DFT results

With PBE0, we obtain for α-sodium hydroxide (Cmcm) (initial space group Cmcm) a calculated minimum direct band gap of 5.257 eV.
With PET-OMAD-S (machine-learned potential), we obtain for La<sub>2</sub>Pd<sub>2</sub>ZnSn (Pc) a B<sub>0</sub> of 67 GPa.
With PBE+D3(BJ), we obtain for HfNCl (R-3m) (+0.5% biaxial strain in the (0001) plane) (remark: without LO-TO splitting) a maximum zone-center phonon frequency (no LO-TO splitting) of 618 cm^-1. When unstrained HfNCl (R-3m) is measured, the highest zone-centre phonon is 633 cm⁻¹ (Raman spectroscopy).
Calculations on potassium aluminum molybdate (KAlMo<sub>2</sub>O<sub>8</sub>) (P-3m1) (external pressure of 4.5 GPa) with optB88-vdW yield a calculated minimum direct band gap of 3.684 eV.
With r2SCAN, we obtain for Mg3Zn3S5Te (P3m1) a mass per unit volume of 3.416 g/cc, a mean distance to the closest neighbouring atom of 2.391 Å, a unit cell dimension a of 4.001 Å, a unit-cell parameter c of 19.53 Å and a Mg-site bond length averaged over the 4 nearest neighbours of 2.469 Å.
Calculations on Mg2Pb (Fm-3m) with PBE yield a unit cell dimension a of 6.913 Å, a mass per unit volume of 5.142 g/cc and a mean distance to the closest neighbouring atom of 2.994 Å. In the lab, it shows a = 6.86 Å (300 K) and a density of 5.1 g/cm³ (antifluorite).
Calculations on RbBiSe2 (R-3m) with PBE (remark: doubtful) yield a hole conductivity effective mass (directional harmonic mean) of 1.192 m₀.
With GW (G₀W₀@PBEsol), we obtain for 2H-SiC (P63mc) (-2.25% uniaxial strain along [11-20], other dimensions held) a calculated band gap of 2.9 eV. Experiment gives unstrained SiC (2H, P63mc) a band gap of 3.33 eV (indirect).
Calculations on Te (C2/m) with PBE+D3(BJ) (remark: doubtful) yield a unit cell dimension a of 7.647 Å and a b-axis lattice constant of 4.449 Å.
Calculations on Sc<sub>2</sub>SeTe<sub>2</sub> (R-3m) with rev-vdW-DF2 yield a mass per unit volume of 5.231 g/cc, a mean distance to the closest neighbouring atom of 2.830 Å, a unit cell dimension a of 3.974 Å, a unit-cell parameter c of 29.53 Å and a Sc-site bond length averaged over the 6 nearest neighbours of 2.837 Å.
Calculations on Hf<sub>2</sub>Zr<sub>4</sub>Ni<sub>3</sub>Pt<sub>3</sub>Ge<sub>6</sub> (P-4m2) (shear strain of +1.5% between the [100] and [001] directions) with PET-OMat-S (machine-learned potential) yield an E<sub>strain</sub> of 0.925 meV atom⁻¹ and a shear component of the stress tensor of 1.082 GPa.
With HSE06@PBE, we obtain for a sheet of tungsten dioxide (WO<sub>2</sub>) a calculated band gap of 2.2 eV.